First-principles data

Bi₂Te₃, two-dimensional (2D) nanosheet by WC -> ionization potential 5.4 eV
trigonal ordered In₀.₅Al₀.₅N (112̄0) (P3m1, trigonal), t_film = 5.0 Å by HSE06@PBE -> ionization potential 6.0 eV
rhombohedral HgZrS₃ (112̄0) (R3̄c, rhombohedral), t_film = 6.6 Å by WC -> ionization potential 5.9 eV
cubic CsKO (110) (F4̄3m, cubic), t_film = 11.7 Å by HSE06@PBE -> ionization potential 3.3 eV
monoclinic ordered PbSe₀.₆Te₀.₄ (100) (C2/m, monoclinic), t_film = 6.4 Å by DFT-PBEsol -> ionization potential 4.7 eV
monoclinic Zr₂O₂STe (100) (P2₁, monoclinic), t_film = 11.6 Å by HSE06@PBE -> ionization potential 5.8 eV
orthorhombic CdSb (010) (Pbca, orthorhombic), t_film = 4.1 Å by DFT-r2SCAN -> ionization potential 4.6 eV
CsLaNF (R3m), (11-20) surface, 3.9 Å film by DFT-PBE -> ionization potential 2.2 eV
trigonal Ga₂AlP₃ (112̄0) (P3m1, trigonal), t_film = 3.8 Å by MS2 -> ionization potential 6.0 eV
rhombohedral LiAlS₂ (112̄0) (R3m, rhombohedral), t_film = 9.5 Å by PBE+D4 -> ionization potential 5.9 eV
rhombohedral GeSb₂SeTe₃ (R3m, rhombohedral), two-dimensional (2D) nanosheet, 2L by DFT-r2SCAN (remark: doubtful) -> ionization potential 4.8 eV
InGaSe2 (P-3m1), sheet, 3 layers by HSE06@PBE (remark: doubtful) -> ionization potential 5.9 eV
trigonal MgBrI (P3m1, trigonal), two-dimensional (2D) nanosheet, 2L by HSE06@PBE (remark: doubtful) -> ionization potential 6.8 eV
2H-WS₂, two-dimensional (2D) nanosheet, 2L by HSE06@PBE -> ionization potential 5.6 eV; vs measured: WS2 (R3m): ionisation energy 5.74 eV (film, 1 layer)
orthorhombic ordered Cd₀.₅Zn₀.₅Te (100) (Pmn2₁, orthorhombic), t_film = 4.5 Å by PBE0@PBE -> ionization potential 6.5 eV
monoclinic Ge₂SiN₄ (010) (P2₁/m, monoclinic), t_film = 7.5 Å by DFT (LDA) -> ionization potential 6.1 eV